Simulation summary

According to AM05, hausmannite (trimanganese tetroxide) has a second-order elastic constant C$_{33}$ of 136 GPa, a second-order elastic constant C$_{44}$ of 41.6 GPa and a second-order elastic constant C$_{66}$ of 26.7 GPa.
According to HSE06 with spin-orbit coupling, beta-strontium cyanamide (#166) (on the r2SCAN structure) has a theoretical E$_g$^dir of 5.36 eV.
According to r2SCAN+D4, cadmium telluride (CdTe) has a static dielectric constant of 10. Experimentally, it has a static permittivity of 10.2 (zincblende, 300 K).
According to RPBE, boron carbide (B$_4$C) (#8) has an atomic volume of 7 A^3/atom.
According to HSE06, Cs2SnP2Se6 (P21/c) has a length of lattice vector a of 10.334 Å, a lattice constant b of 13.262 Å, a c-axis length of 11.495 Å and a crystallographic angle β of 94.90 degrees.
According to LAK, Mg$_{10}$Si$_3$O$_{14}$(OH)$_4$ (#34) has an atomic volume of 9 A^3/atom. In experiments on it, the volume is 8.94 Å³/atom (diffraction).
According to RPBE, CaTi2O4-type magnesium chromite has a second-order elastic constant C$_{33}$ of 319 GPa, a second-order elastic constant C$_{44}$ of 108 GPa and a second-order elastic constant C$_{66}$ of 95.2 GPa.
According to vdW-DF-cx, Pb$_4$Ga$_4$GeS$_{12}$ (#114) has a theoretical band gap E$_g$ of 2.1 eV. In experiments on it, the band gap is 2.35 eV (tetragonal, approximate).